Computed values

BeThN2 (space group Pna2_1) | r2SCANh | theoretical band gap Eg 2.79 eV
BiFeCl4 (space group C2/m) | HSE06 | theoretical band gap Eg 2.45 eV
La5Ge2Te2 (space group Cmce) | HSE06 | theoretical band gap Eg 0.00 eV
monoclinic SmNbO4 | HSE06 (remark: 4f levels left out) | theoretical band gap Eg 5.25 eV [experimental value: band gap = 4.95 eV (monoclinic fergusonite, powder, UV-vis diffuse reflectance)]
chalcopyrite InAlAs2 | HSE06 | theoretical band gap Eg 1.64 eV
SrCaAlTaO6 (space group I-4) | HSE06 | theoretical band gap Eg 5.47 eV
Sc3SiC (space group Cmcm) | r2SCAN | theoretical band gap Eg 0.00 eV
Sc11ThN12 (space group C2/m) | r2SCAN | theoretical band gap Eg 0.00 eV